Compound; Space group; System; Functional; Remark; Result; experiment
ZrIrSi; Pnma; -; optB88-vdW; doubtful: it includes the strain energy of another functional's geometry; formation energy -1.1 eV per atom; -
La2In2O4I3Br; I4mm; -; HSE06+D3; -; theoretical smallest direct gap 1.577 eV; -
Ta2Mo5; R-3m; under biaxial strain of -2% in the (10-10) plane; DFT-PBEsol; -; "density of states within about 0.2 eV of the Fermi level 0.462 states/eV per atom; energy relative to the unstrained cell 17.24 meV/atom; mean in-plane stress, positive in tension -8.593 GPa"; -
Ti3Cu4; I4/mmm; -2.4% axial strain in the [001] direction; DFT-r2SCAN; -; volume 14 Å³ per atom; unstrained Ti3Cu4 (I4/mmm): volume 13.86 Å³/atom (diffraction)
Sc6ZrTiO2; Cm; -; DFT-r2SCAN; -; formation energy -1.2 eV per atom; -
K2CaBr4; I4/mmm; -; DFT-PBEsol; -; hole mass (harmonic mean over directions) 1.774 m_e; -
Ta2Sn; I4/mmm; -; DFT-HSE06; -; "elastic constant C13 114.5 GPa; elastic constant C33 335.6 GPa; elastic constant C44 104.0 GPa; Poisson's ratio (Hill average) 0.273; longitudinal speed of sound in a polycrystal 4.691 km/s; transverse speed of sound in a polycrystal 2.620 km/s"; -
AgAlS2; R3m; -; TASK; -; electron effective mass 0.26 electron masses; -
NiRuF6; P312; -; TPSS; -; "density of states within about 0.2 eV of the Fermi level 0.617 states/eV per atom; spin polarisation near the Fermi level -100 %; largest spin moment on one atom 1.715 μB"; -
AlIn2N3; Cmc21; -; DFT-PBEsol; -; theoretical smallest direct gap 0.951 eV; -
Fe2AlB2; Cmmm; +1.8% shear strain between [100] and [001]; DFT-PBEsol; -; "density of states within about 0.2 eV of the Fermi level 0.508 states/eV per atom; spin polarisation near the Fermi level -11.35 %; largest spin moment on one atom 1.208 μB; energy relative to the unstrained cell 1.683 meV/atom; shear stress 3.361 GPa"; unstrained Fe2AlB2 (Cmmm): ordered moment 1.19 μB (powder, for Fe, 2 K, saturation magnetization per Fe atom)
TiNi6Pb; P4/mmm; -; PET-OMat-S (machine-learned potential); -; bulk modulus 162 GPa; -
KO; P63/mmc; -; PBEsol+D3(BJ); doubtful; hole mass (harmonic mean over directions) 2.718 m_e; -
TaCoTe2; P21/c; -; r²SCAN+D3(BJ); -; "lattice constant a 8.161 Å; lattice constant b 6.275 Å; lattice constant c 7.722 Å; density 9.220 g/cm³; mean distance to the nearest neighbour 2.532 Å; β of the conventional cell 115.6 °"; a = 8.152, b = 6.265, c = 7.795 Å (298 K, powder X-ray diffraction, on the paper's own axes)
V2Ru; I4/mmm; -; DFT-HSE06; -; formation energy -0.5 eV per atom; -
ZnAl4Sb4S; R3m; on the lattice of ZnAl4As4S; rSCAN; -; theoretical band gap 0.4 eV; -
TiIn2AlO6; R3; -; DFT (LDA); -; magnetic moment 0.1 μB per atom; -
C4H4N8O2; P21/c; -; DFT (LDA); -; theoretical smallest direct gap 2.266 eV; -
Ta2MnRu3; P4/mmm; -; DFT-r2SCAN; -; magnetic moment 0.8 μB per atom; -
ZrAl2; I41/amd; -; DFT-r2SCAN; -; "density 4.487 g/cm³; mean distance to the nearest neighbour 2.842 Å; lattice constant a 4.107 Å; lattice constant c 25.48 Å; mean distance from the Al site to its 12 nearest neighbours 2.933 Å"; ZrAl2 (P63/mmc): density 4.561 g/cm³ (X-ray density)
Fe2Rh5Si; Pbam; -; DFT-r2SCAN; -; "longitudinal speed of sound in a polycrystal 6.068 km/s; transverse speed of sound in a polycrystal 3.206 km/s; elastic Debye temperature 450.4 K"; -
Mo2HfVN4; R3m; -; SevenNet-l3i5 (machine-learned potential); -; volume 10 Å³ per atom; -
beta-SrSi2; -; -; DFT (LDA); -; density of states within about 0.2 eV of the Fermi level 0.302 states/eV per atom; -
CeRhIn; P-62m; under biaxial strain of +0.75% in the (0001) plane; DFT-PBEsol; -; volume 21 Å³ per atom; -